Simulation summary

Compound & Symmetry & System & Method & Remark & Result & experiment \\
\hline
In3Al2P4Sb & R3m & - & EV93 & doubtful & ⟨ε$_{∞}$⟩ 9.288; n$_{∞}$ (orientational average) 3.048 & - \\
BaClBr & P4/nmm & - & PBEsol & - & frequency of the lowest Γ-point optical mode (negative values denote imaginary frequencies) 58.58 1/cm; κ$_{l}$,avg (300 K) 1.948 W/mK; phonon thermal conductivity κ$_{ph}$ in the plane normal to c at room temperature 2.051 W/mK; κ$_{L}$,c(300 K) 1.743 W/mK; directionally averaged lattice thermal conductivity at room temperature without isotope scattering 1.956 W/mK & - \\
CsZnAs & P4/nmm & - & PBEsol & - & frequency of the lowest Γ-point optical mode (negative values denote imaginary frequencies) 49.40 1/cm & - \\
YCoGe & P4/nmm & - & LDA & - & density of states within about 0.4 eV of the Fermi energy 0.934 states/eV per atom & - \\
InN & - & under uniaxial strain of -0.8% in the [11$\bar{2}$0] direction & GFN1-xTB (tight binding) & - & average volume per atom 17.4 Å³ per atom & unstrained InN (P63mc): volume = 15.39 Å³/atom (diffraction) \\
YNi2SiP & I4mm & - & PBEsol & - & average volume per atom 14.0 Å³ per atom & - \\
NaMgAsO$_{4}$ & I$\bar{4}$ & - & HSE12s & - & calculated band gap 6.17 eV & - \\
LaY$_{2}$Ga & Pmm2 & - & r²SCAN & doubtful: it relaxed to a cell whose proportions differ from the given one's by over 8% & calculated band gap 0.00 eV & - \\
Co2Ni2AsP & Imma & - & HSE06 & - & heat of formation -0.23 eV atom⁻¹ & - \\
AgSiAs & R3m & - & PBEsol & - & direction-averaged hole mass m$_{h}$ (harmonic mean) 0.251 m_e; G$_{VRH}$ 24.75 GPa; Hill-averaged Young's modulus 65.56 GPa; elastic modulus C$_{11}$ 102.5 GPa; elastic modulus C$_{12}$ 21.80 GPa & - \\
SrGeBr$_{6}$ & Fm$\bar{3}$m & - & PBEsol & doubtful: the gap is so narrow that the bands may be inverted & average electron effective mass 0.29 m_e & - \\
Mn$_{5}$W & C2/m & - & PBEsol & - & cell parameter a 8.711 angstrom; lattice parameter c 5.508 angstrom; ρ 11.00 g cm⁻³; mean NN distance 2.423 angstrom; interaxial angle β in the conventional cell 107.9 deg & - \\